## rutile SnO2 [P42/mnm]
vdW-DF-cx results
remark: without LO-TO splitting
highest phonon wavenumber at q = 0 (without LO–TO splitting): 734 1/cm
observed: highest zone-centre phonon = 773 cm⁻¹ (rutile (cassiterite), Raman)

## praseodymium scandate (PrScO3) [Pnma]
revPBE+D3 results
low-frequency dielectric constant: 25.6
observed: PrScO3 (Pnma): static permittivity = 29 (film, along b, microwave microscopy)

## SbSeI [Pnma]
LDA results
highest Γ-point phonon frequency including LO-TO splitting: 211 1/cm

## Ga1 S9 Sb1 Tb4 [Aea2]
BLYP results
formation energy per atom: -1.57 eV per atom